DFT results

When AlB2N3 [Fmm2] is calculated with r2SCAN+rVV10, the computed smallest direct gap is 4.168 eV.

When CaHfS3 [P3m1] is calculated with DFT-PBE, the cell volume per atom is 22.3 A^3/atom.

When BaTiO3 [Amm2] (-0.8% biaxial strain in the (001) plane) is calculated with rigid-ion Morse (force field) (remark: doubtful), the cell volume per atom is 12.7 A^3/atom. When unstrained BaTiO3 (Amm2) is measured, the volume is 12.87 Å³/atom (diffraction).

When GaAl2N3 [P3m1] (+1% equibiaxial strain in (0001)) is calculated with optB88-vdW, the hole effective mass m_h* harmonically averaged over directions is 0.753 m_e.

We ran DFT-PBE on BaPbZr2O6 [P4/mmm] (-1.5% uniaxial strain parallel to [110]) and found that its CBM effective mass is 0.48 m_e.

We ran DFT-PBE on CsBrF6 [R-3] (remark: doubtful: it includes the strain energy of another functional's geometry) and found that its formation energy per atom is -1.59 eV per atom.

We ran DFT-PBE on Lu4NiAl12 [Im-3m] and found that its formation energy per atom is -0.44 eV per atom.

When Au2PbPSb [Amm2] is calculated with DFT-r2SCAN (remark: doubtful: it includes the strain energy of another functional's geometry), the formation energy per atom is 0.00 eV per atom.

When NbMn2Al [Fm-3m] is calculated with DFT-PBE, the density of states within about 0.2 eV of the Fermi energy is 0.771 states/eV per atom, the ⟨v_F⟩ is 2.249 10⁵ m/s, the degree of spin polarisation around E_F is -97.16 %, the maximum spin magnetic moment on a single atom is 1.202 Bohr magnetons, the direction-averaged Drude plasma frequency is 2.923 eV and the bulk resistivity × MFP, directional mean is 14.47 10⁻¹⁶ Ω m².

When CaF2 [P42/mnm] is calculated with DFT-PBE, the cell volume per atom is 16.4 A^3/atom. Measurements on CaF2 (Fm-3m) find a volume of 13.59 Å³/atom (diffraction).

We ran DFT-r2SCAN on hexagonal MoSi2 (+3% equibiaxial strain in (0001)) and found that its elastic strain energy is 29.47 meV per atom and its ⟨σ_∥⟩ (tension positive) is 11.21 GPa.

We ran PBE0 on GeCO4 [F-43m] and found that its computed E_gap is 6.21 eV.

We ran PET-OMAD-S (machine-learned potential) on Pb3GeSe4 [P4/mmm] and found that its formation energy per atom is -0.42 eV per atom.

We ran HSE06@PBE on GaPO4 [I-4] (+3.6% uniaxial strain along [110]) and found that its computed E_gap is 6.77 eV. In experiments on unstrained GaPO4 (P3121), the band gap is 7.1 eV.

We ran DFT-PBE on In2TlGaTe4 [I222] and found that its cell volume per atom is 33.0 A^3/atom.

We ran PBEsol+D3(BJ) on wurtzite GaAs [P63mc] and found that its bulk modulus B is 76 GPa. As measured, GaAs (F-43m) has a bulk modulus of 75.3 GPa (293 K).

When a nanosheet of BiSbSeTe2 is calculated with DFT (LDA), the computed smallest direct gap is 1.100 eV.

We ran DFT-PBE on PbSnTe2 [R-3m] and found that its crystal density is 7.058 g/cm3, its average nearest-neighbor distance ⟨d_NN⟩ is 3.228 Å, its a-axis length is 4.587 Å, its c-axis lattice parameter is 22.51 Å and its mean distance d_avg of the 6 nearest atoms from the Te site is 3.246 Å.

We ran DFT-PBEsol on HfWCSi [R3m] (-2% uniaxial strain along [1-100]) and found that its mean transverse strain ε_trans is 0.711 %.

When diamond cubic Si [Fd-3m] is calculated with DFT-PBEsol, the G_Hill is 61.69 GPa, the VRH Young's modulus is 151.8 GPa, the elastic modulus C11 is 156.6 GPa, the elastic modulus C12 is 62.41 GPa and the elastic modulus C44 is 73.89 GPa. In the lab, it shows a shear modulus of 68.1 GPa (treated as isotropic solid), a Young's modulus of 160 GPa (298 K), a C11 of 166 GPa (cubic, single crystal, 298 K), a C12 of 63.5 GPa (single crystal, fitted to measured unstressed surface wave velocities, acoustic microscopy SAW velocities) and a C44 of 79.57 GPa (single crystal, 298 K).

We ran PBE+D3(BJ) on In3GaSe4 [P3m1] (+1% uniaxial strain parallel to [0001]) and found that its lowest Γ-point phonon frequency excluding acoustic modes (imaginary reported as negative) is 17.90 cm⁻¹.

When CdSn3O4 [P4mm] is calculated with DFT (LDA), the CBM effective mass is 0.92 m_e.

When W2S3Se [Cm] (at a pressure of 3 GPa) is calculated with PBE+D3(BJ), the computed smallest direct gap is 1.461 eV.

We ran PBE+D3 on MgCdZnS3 [P3m1] and found that its hole effective mass m_h* harmonically averaged over directions is 0.472 m_e.